Computed values

- double perovskite MoO6Sr2Zn (space group I4/m): r²SCAN net moment 0.00 μB per atom
- Mg2ZnTe3 (space group Cc): HSEsol net moment 0.00 μB per atom
- CMn5Si (space group Cmcm): r²SCAN net moment 0.76 μB per atom [observed: CMn5Si (Cmc21): net moment = 0.3 μB/atom (at 3 K, by magnetisation measurements, on a powder)]
- alpha-tungsten monoboride (space group I41/amd): PBEsol net moment 0.00 μB per atom
- K2Mn3S4 (space group P2/c): r²SCAN net moment 0.00 μB per atom
- N3Si2Ti5 (space group R-3m): r²SCAN net moment 0.00 μB per atom
- Ni2PdSi (space group P4/mmm): r²SCAN net moment 0.00 μB per atom
- Au2CaMg4 (space group P42/mnm): r²SCAN net moment 0.00 μB per atom
- silver vanadium phosphorus oxide (space group C2/m): r2SCAN+rVV10 net moment 0.00 μB per atom
- CaHf2Ir3 (space group P4/mmm): OFR2 net moment 0.00 μB per atom
- MoSc2 (space group P4/nmm): r2SCAN+rVV10 (remark: the magnetic order is undecided) net moment 0.21 μB per atom
- ordered NiGe0.25Si0.75 (space group P21/m): r²SCAN net moment 0.00 μB per atom
- Li2O11Ta4 (space group R-3c): HSE06 net moment 0.00 μB per atom
- RbAlO2 (space group Fd-3m): r2SCAN+rVV10 net moment 0.00 μB per atom
- GaGe2LiSe6 (space group Cc): HSEsol net moment 0.00 μB per atom
- MgNY2 (space group Cmcm): r²SCAN net moment 0.00 μB per atom